When LaNiO3 (R-3c) is measured, the band gap is 0 eV (a metal, no gap). Within HSE06, LaNiO3 (Pm-3m) is found to have a computed band gap of 0.00 eV. Pr4SmN5 (I4) was studied in HSE06 (remark: 4f levels left out), where its computed band gap equals 0.68 eV. CaCeAc2P4 (P2/m) was studied in HSE06, where its computed band gap equals 0.41 eV. Within HSE06, BrGa3Ge3Na4O12 sodalite is found to have a computed band gap of 4.95 eV.